We ran HISS on La<sub>8</sub>Sc<sub>2</sub>Sb<sub>2</sub>SeS<sub>3</sub> (C2/m) and found that its V/N is 30 A^3/atom.
We ran DFT (r2SCAN) on TiV<sub>3</sub>Co<sub>8</sub> (P-4m2) and found that its V/N is 12 A^3/atom.
We ran hybrid DFT (HSE06) on Cd<sub>2</sub>TaN<sub>3</sub> (C2/m) and found that its V/N is 13 A^3/atom.
We ran MACE-MPA-0 (machine-learned potential) on MnCo<sub>3</sub>Al<sub>2</sub>Ga<sub>2</sub> (P4/mmm) (P4/mmm atomic arrangement with 25% mixed pairs) and found that its V/N is 12 A^3/atom.
We ran PET-OMAD-S (machine-learned potential) on Cu4Si2SeSTe4 (Cm, monoclinic) and found that its V/N is 23 A^3/atom.
When TiZrPtS<sub>6</sub> (P3m1) is calculated with rev-vdW-DF2, the V/N is 20 A^3/atom.
We ran HISS on ZrRuCoMg (F-43m) (remark: doubtful: a missing or small moment may come from starting with too little spin, or none) and found that its V/N is 15 A^3/atom.
We ran DFT-PBEsol on InCuO (Cmme) (at 7.5 GPa) and found that its V/N is 14 A^3/atom.
We ran SevenNet-l3i5+D3(BJ) (machine-learned potential) on MgIn<sub>2</sub>S<sub>4</sub> (magnesium thioindate) (P6<sub>3</sub>mc) (ε_[1-100] = -1%, uniaxial) and found that its V/N is 23 A^3/atom. Experimentally, unstrained MgIn2S4 (Fd-3m) has a volume of 21.80 Å³/atom (diffraction).
When MgNb<sub>2</sub>B<sub>6</sub> (P6/mmm) is calculated with TPSS, the V/N is 9 A^3/atom.
We ran r2SCAN+D3(BJ) on Se (elemental selenium) (Cmme) and found that its V/N is 30 A^3/atom. Measurements on Se (P21/c) find a volume of 29.25 Å³/atom (150 K, diffraction).
We ran MACE-MPA-0 (machine-learned potential) on Co<sub>4</sub>Ni<sub>5</sub>In (P4/mmm) and found that its V/N is 12 A^3/atom.
We ran DFT-PBEsol on Sc<sub>4</sub>CoAg<sub>3</sub> (P4/mmm) (ε_[001] = +1.2%, uniaxial) and found that its V/N is 18 A^3/atom.
We ran r2SCAN+D4 on carbon dioxide phase III (+2.25% (010) biaxial strain) and found that its V/N is 14 A^3/atom. In experiments on unstrained CO2 (Pa-3), the volume is 14.82 Å³/atom (150 K, diffraction).
We ran DFT-PBEsol on Sr2AgTl (P21/m) and found that its V/N is 33 A^3/atom.
When V<sub>5</sub>MnFe<sub>4</sub> (P4/mmm) is calculated with PET-OMat-S (machine-learned potential), the V/N is 12 A^3/atom.
When W<sub>3</sub>CrMn<sub>8</sub> (P3m1) is calculated with MACE-MPA-0 (machine-learned potential), the V/N is 12 A^3/atom.
We ran DFT-PBEsol on Nb<sub>4</sub>Mo<sub>8</sub>IrRh<sub>3</sub> (Cm) and found that its V/N is 16 A^3/atom.
We ran SevenNet-0 (machine-learned potential) on CuNi3CaB (P6/mmm, hexagonal) and found that its V/N is 13 A^3/atom.
When SnPtS<sub>4</sub> (P-4m2) is calculated with PET-OMat-S (machine-learned potential), the V/N is 23 A^3/atom.
When TiNb<sub>2</sub> (Cmcm) is calculated with DFT (r2SCAN), the V/N is 18 A^3/atom.
We ran hybrid DFT (HSE06) on Ag<sub>2</sub>CuPS<sub>4</sub> (Ama2) and found that its V/N is 20 A^3/atom.
We ran DFT-PBEsol on Ba<sub>5</sub>Hf<sub>4</sub>Se<sub>13</sub> (I4/mmm) and found that its V/N is 28 A^3/atom.
We ran MEAM (force field) on TiNi<sub>5</sub> (Cmmm) (-0.75% (001) biaxial strain) and found that its V/N is 12 A^3/atom.